Computed values

According to WC, BaSrHf2O6 (space group Amm2) (-1% biaxial strain in the (001) plane) has a calculated electronic band gap of 3.54 eV.
According to LDA, Sr2ScNbO6 (space group I4/m) (+3% uniaxial strain along [100]) has a calculated electronic band gap of 2.85 eV.
According to SCC-DFTB (tight binding), Si (space group Ia-3) (+2% biaxial strain in the (001) plane) has a calculated electronic band gap of 0.00 eV. As measured, unstrained Si (Ia-3) has a band gap of 0.03 eV (far-infrared transmission).
According to LDA, PbZn4SeTe4 (space group R3m) has a calculated electronic band gap of 0.23 eV.